First-principles data

MnRuAs₂ [Pmn2₁], neutral manganese-site vacancy (V_Mn), in the manganese-rich limit
functional: r2SCAN
defect formation enthalpy ΔHf: 1.19 eV

MgZr2O5 [Cmcm]
functional: a hybrid's calculation of manganese's light (HSE06 ΔSCF on r²SCAN+U's structure, scaled to measurement)
Mn²⁺ emission energy: 1.876 eV